compound & space group & case & method & result & experiment \\
\hline
orthorhombic MgCdZn2O4 & Amm2 & - & PBEsol & lattice constant a 3.319 angstrom; unit-cell parameter b 7.854 angstrom; lattice constant c 8.265 angstrom; density 5.110 g/cm^3; mean nearest-neighbour distance 1.989 angstrom; shortest Cd nearest-neighbour distance 2.122 angstrom & - \\
orthorhombic W3Cr3Ga2 & Pmm2 & - & r2SCAN & mean density of states in a window of roughly ±0.2 eV centred on EF 0.605 states/eV per atom & - \\
delta3-MoN & - & - & PET-MAD-S 1.6 (machine-learned potential) & V/N 10 A^3/atom & volume 10.01 Å³/atom (diffraction) \\
Hf3Fe6Sn2C & P-3m1 & - & PET-OMat-S (machine-learned potential) & V/N 14 A^3/atom & - \\
trigonal ScGa2N3 & P3m1 & - & LDA & VRH shear modulus G 62.90 GPa; Young's modulus (Voigt–Reuss–Hill average) 168.9 GPa; C11 308.1 GPa; C12 122.1 GPa; C13 101.3 GPa & - \\
hexagonal MoReSe4 & P-6m2 & - & rev-vdW-DF2 & net magnetization 0.1 μ_B/atom & - \\
rhombohedral RuFe3Si4 & R3 & under biaxial strain of +1% in the (0001) plane & PBEsol & V/N 11 A^3/atom & - \\
fluorite-type SrCl2 & Fm-3m & +2% biaxial strain in the (001) plane, other dimensions held & r²SCAN+D3(BJ)-ATM & hole effective mass (harmonic mean over directions) 1.087 m_0; energy relative to the unstrained structure 6.444 meV/atom; mean in-plane stress σ∥ (positive = tensile) 1.755 GPa & - \\